In the lab, PbSe (Fm-3m) shows a zone-centre TO phonon of 44 cm⁻¹ (300 K). DFT-PBEsol gives rocksalt lead monoselenide (Fm$\bar{3}$m) (remark: without LO-TO splitting) a highest zone-center phonon frequency of 44 cm⁻¹.
Experiment gives TiN (Fm-3m) at ambient pressure a volume of 9.51 Å³/atom (diffraction). RPBE gives rock-salt TiN (Fm-3m) (at 3 GPa) a volume of 10 Å³ per atom.
DFT-PBE gives GaB$_{2}$P$_{3}$ (P3m1) an elastic constant C44 of 75.82 GPa, a Poisson's ratio (Hill average) of 0.208, a Vickers hardness (empirical estimate) of 12.61 GPa, a longitudinal speed of sound in a polycrystal of 8.083 km/s, a transverse speed of sound in a polycrystal of 4.905 km/s and an elastic Debye temperature of 658.9 K.
Measurements on unstrained YB2 (P6/mmm) find a volume of 12.12 Å³/atom (diffraction). WC gives AlB2-type yttrium diboride (ε$_{biax}$ = -1.5% in the (10$\bar{1}$0) plane) a volume of 12 Å³ per atom.